| Formula | Symmetry | System | observed | Theory | Remark | Result |
|---|---|---|---|---|---|---|
| Ga3Al2Sb5 | #160 | - | - | r2SCAN | - | volume 29.1 Å³/atom |
| LaPtSi | I41md | - | - | r2SCAN | - | lowest optical phonon at the zone centre (negative if imaginary) 68.38 cm⁻¹ |
| Mg2Cd3Se2S3 | Cm | - | - | r2SCAN | - | energy of formation -1.11 eV/atom |
| In2Al5N4As3 | Cm | - | - | r2SCAN | - | lowest optical phonon at the zone centre (negative if imaginary) 58.10 cm⁻¹ |
| GaAl3N4 | #38 | +2% strain along the [100] axis, no transverse cell relaxation | Al0.75Ga0.25N (alloy, wurtzite, P63mc): band gap 5.25 eV (film, 300 K, deep-UV photoluminescence) | DD-RSH-CAM | - | theoretical smallest direct gap 5.178 eV |
| CsCdBi | P4/nmm | - | - | PBEsol | - | elastic constant C33 21.77 GPa; elastic constant C44 5.29 GPa; Poisson's ratio (Hill average) 0.272; longitudinal speed of sound in a polycrystal 2.049 km/s; transverse speed of sound in a polycrystal 1.147 km/s; elastic Debye temperature 113.5 K |
| Fe5In | #164 | - | - | PBEsol | - | energy of formation 0.12 eV/atom |
| rock-salt LaO | #225 | (001)-plane biaxial strain: -1.5% | unstrained LaO (NaCl type, Fm-3m): resistivity 270 μΩ cm (300 K) | PBEsol | - | phonon-limited resistivity at 300 K 14.1 μΩ cm |
| Cu2SbAsS8 | #5 | - | - | LDA | - | volume 21.7 Å³/atom |
| MgPb3Se3Te | #160 | - | - | GFN1-xTB (tight binding) | - | lowest optical phonon at the zone centre (negative if imaginary) 42.85 cm⁻¹ |
| Cs2SeF2Br3Cl | Fmm2 | - | - | PET-MAD-S 1.6 (machine-learned potential) | doubtful: the cell and its end members may not have kept one structure | energy of mixing from Cs2SeF2Cl4 and Cs2SeF2Br4 in the I4/mmm structure 1.616 meV/atom |
| BeZnCd4Se6 | #8 | - | - | HSE12s+SOC | - | mean electron mass 0.14 m_e |